Calculated properties

We ran WC on RuCo3Ni2 [Pmmm] and found that its net magnetization is 0.95 Bohr magnetons per atom. When Co<sub>2</sub>FeMg [Fm-3m] is calculated with GGA-PBE, the net magnetization is 1.20 Bohr magnetons per atom. When Co [Fm-3m] (magnetic ordering: ferromagnetic) is calculated with SCAN, the net magnetization is 1.82 Bohr magnetons per atom. In the lab, Co (fcc, Fm-3m) shows a saturation moment per atom of 1.7 μB (bulk phase value). We ran r²SCAN on Sr3Fe2O5F2 [I4/mmm] and found that its net magnetization is 0.00 Bohr magnetons per atom. We ran GGA-PBEsol on Hf<sub>3</sub>Co<sub>3</sub>GeSi<sub>2</sub> [P-6] (+6.75% shear, axes [11-20] and [0001]) and found that its net magnetization is 0.00 Bohr magnetons per atom. When RuFe [Pm-3m] is calculated with HSE, the net magnetization is 2.06 Bohr magnetons per atom. We ran GGA-PBE on Fe<sub>2</sub>Ni<sub>3</sub> [R-3m] and found that its net magnetization is 1.37 Bohr magnetons per atom. In experiments on Fe0.4Ni0.6 (alloy, Fm-3m), the saturation moment per atom is 1.5 μB (magnetisation). We ran DFT-LDA on Co<sub>2</sub>PtAl<sub>4</sub> [Cm] and found that its net magnetization is 0.05 Bohr magnetons per atom. We ran HSE on CuZnS<sub>2</sub> [P-6m2] (remark: doubtful: a missing or small moment may come from starting with too little spin, or none) and found that its net magnetization is 0.00 Bohr magnetons per atom. We ran DFT-LDA on VSnS<sub>4</sub> [C2/m] and found that its net magnetization is 0.05 Bohr magnetons per atom. We ran r²SCAN on Fe<sub>7</sub>O<sub>8</sub> [R-3m] ([0001] axis strained uniaxially by -4.5%) and found that its net magnetization is 0.29 Bohr magnetons per atom. When Ni [Fm-3m] (spins alternating (001) planes) is calculated with RPBE, the net magnetization is 0.00 Bohr magnetons per atom. Experiment gives Ni (Fm-3m) a saturation moment per atom of 0.6 μB (bulk). We ran GGA-PBE on LuCoSi2 [Immm] and found that its net magnetization is 0.00 Bohr magnetons per atom. We ran r2SCAN+rVV10 on K2LiMnF6 [Fm-3m] and found that its net magnetization is 0.40 Bohr magnetons per atom. We ran GGA-PBEsol on Ruddlesden–Popper La<sub>4</sub>Co<sub>3</sub>O<sub>10</sub> [I4/mmm] (remark: doubtful) and found that its net magnetization is 0.22 Bohr magnetons per atom. We ran PW91 on InCrO<sub>3</sub> [Pna2<sub>1</sub>] ((100) plane strained biaxially by +2.4%, remaining dimensions unchanged) and found that its net magnetization is 0.60 Bohr magnetons per atom. When L10 CoPt (at p = 1.5 GPa) is calculated with r²SCAN, the net magnetization is 1.21 Bohr magnetons per atom. In the lab, CoPt (P4/mmm) at ambient pressure shows a net moment of 1.2 μB/atom. We ran WC on L21 Cu<sub>2</sub>CoSn and found that its net magnetization is 0.22 Bohr magnetons per atom. We ran GGA-PBEsol on Sr<sub>2</sub>NbRuO<sub>6</sub> [I4/m] and found that its net magnetization is 0.10 Bohr magnetons per atom. When Ca2MnGaO5 [Cc] is calculated with PBE+U, the net magnetization is 0.44 Bohr magnetons per atom. We ran GGA-PBE on HfZr3Cr2N6 [P-3m1] and found that its net magnetization is 0.41 Bohr magnetons per atom. When NaMnRuO<sub>4</sub> [P4<sub>3</sub>22] is calculated with PBE+U, the net magnetization is 0.29 Bohr magnetons per atom. We ran GGA-PBE on CuMnSb [I-4m2] (+1% uniaxial strain along [001]) and found that its net magnetization is 0.00 Bohr magnetons per atom. When La<sub>8</sub>Fe<sub>4</sub>O<sub>17</sub> [C2] is calculated with r²SCAN, the net magnetization is 0.05 Bohr magnetons per atom. We ran PW91 on CsCl-type CoSi [Pm-3m] and found that its net magnetization is 0.31 Bohr magnetons per atom. We ran HSE on Pb2HfRuO6 [P4/mmm] and found that its net magnetization is 0.20 Bohr magnetons per atom. We ran GGA-PBE on NiCoO2 [R-3m] (on the lattice of PtCoO2) and found that its net magnetization is 0.19 Bohr magnetons per atom. We ran PBE+D3(BJ) on MoReS<sub>3</sub>Te [P3m1] and found that its net magnetization is 0.04 Bohr magnetons per atom. When Hf<sub>2</sub>TiVN<sub>4</sub> [Cmmm] ((001) plane strained biaxially by +2%, remaining dimensions unchanged) is calculated with SCAN (remark: doubtful), the net magnetization is 0.19 Bohr magnetons per atom. When alpha-Na<sub>2</sub>IrO<sub>3</sub> (-3% isotropic strain within the (001) plane) is calculated with GGA-PBE, the net magnetization is 0.17 Bohr magnetons per atom. When Mn<sub>4</sub>O<sub>3</sub>S<sub>3</sub> [R32] (+3% isotropic strain within the (0001) plane) is calculated with HSEsol, the net magnetization is 0.00 Bohr magnetons per atom. When PdNi [P-6m2] (-1.5% biaxial strain in the (10-10) plane) is calculated with GGA-PBE, the net magnetization is 0.56 Bohr magnetons per atom.